DFT results

Crystal	Symmetry	Functional	E_form [eV/atom]	experiment
orthorhombic TlBr2	Pnna	optB86b-vdW	-0.6	-
FeNbTe3	P21/m	r2SCAN+rVV10	-0.4	-
TiP-type HfAs	-	rev-vdW-DF2	-1.0	-
CaCoTi(PO4)3	R3c	r2SCAN+U	-2.6	-
Li5Ni2O2F5	I4/mmm	r2SCAN+U	-2.6	-
tetragonal Ag2MgGeS4	I-4	r2SCAN+rVV10	-0.6	-
Ti3PtC2	P63/mmc	DFT (r2SCAN)	-1.0	-
orthorhombic Ba3Au4Sn4	Immm	DFT (r2SCAN)	-0.7	-
gamma-Zn3(PO4)2	P21/c	DFT (r2SCAN)	-2.1	Zn3(PO4)2 (phase not stated): formation enthalpy -2899.5 kJ/mol (298 K)
trigonal Nd2CF2	P-3m1	rev-vdW-DF2	-2.4	-
Co2FeAl	Fm-3m	DFT (r2SCAN)	-0.4	Co2FeAl (alloy, Pm-3m): formation enthalpy -90 kJ/mol (298 K, high-temperature direct synthesis calorimetry)
orthorhombic PrSn2	Cmmm	DFT (r2SCAN)	-0.7	-
tetragonal Ta5Ga3	I4/mcm	DFT (r2SCAN)	-0.3	formation enthalpy -226.4 kJ/mol (powder, direct synthesis calorimetry at 1373 K)
chalcopyrite CdGeP2	I-42d	r2SCAN+rVV10	-0.2	formation enthalpy -97.2 kJ/mol, or -0.252 eV/atom
27R-carborundum	-	DFT (r2SCAN)	-0.3	SiC (cubic, beta, F-43m): formation enthalpy -65.3 kJ/mol, or -0.338 eV/atom (298.15 K)
monoclinic NiV4S8	C2/m	DFT (r2SCAN)	-1.0	-
tetragonal BaCdBi2	I4/mmm	r2SCAN+rVV10	-0.7	-
monoclinic Mg5VO6	C2/m	DFT (r2SCAN)	-2.8	-
CuMg2CoN2	Pmmm	DFT (r2SCAN)	-0.3	-
orthorhombic SmGaO3	Pnma	DFT (r2SCAN)	-3.0	-
C14 Laves phase NbFe2	P63/mmc	DFT (r2SCAN)	0.0	formation enthalpy -61.4 kJ/mol (C14)
Sm2Ti2O7	Fd-3m	DFT (r2SCAN)	-3.6	-
zinc telluride (ZnTe)	-	LAK	-0.6	formation enthalpy -120 kJ/mol (zincblende (B3), 298 K)
Cd2PI	I-42d	DFT (r2SCAN)	-0.4	-
tetragonal Sc3Ni2	I4/mmm	DFT (r2SCAN)	-0.4	-
TaGaAl2	I4/mmm	DFT (r2SCAN)	-0.3	-
tetragonal SrTi2Bi2O	P4/mmm	DFT (PBEsol)	-1.3	-
CeMg4Rh2	P42/mnm	DFT (r2SCAN)	-0.5	-
HfMoN2	Pnma	DFT (r2SCAN)	-1.3	-
monoclinic Ba2YF7	C2/c	DFT (r2SCAN)	-4.3	-
rhombohedral YZrN2	R-3m	DFT (r2SCAN)	-2.0	-
orthorhombic Y3MnO7	C2221	DFT (r2SCAN)	-3.2	-